In the lab, Ga (Cmcm) shows a volume of 18.63 Å³/atom (220 K, diffraction). MACE-MPA-0 (machine-learned potential) gives hcp Ga in P63/mmc a volume of 18.9 Å³ per atom.
GGA-PBEsol gives YInPb2O7 in Imma (remark: without LO-TO splitting) a highest zone-center phonon of 643 cm⁻¹.
PBEsol+DMFT predicts that Cr3Co in Pm-3n has a calculated band gap of 0.00 eV.
MACE-MPA-0 (machine-learned potential) gives ordered Hg$_{0.25}$Cd$_{0.75}$S$_{0.75}$Te$_{0.25}$ in P3m1 a shear modulus (Hill average) of 13.38 GPa, a Young's modulus (Hill average) of 36.29 GPa, an elastic constant C11 of 58.98 GPa, an elastic constant C12 of 34.34 GPa, an elastic constant C13 of 29.87 GPa and an elastic constant C33 of 72.02 GPa.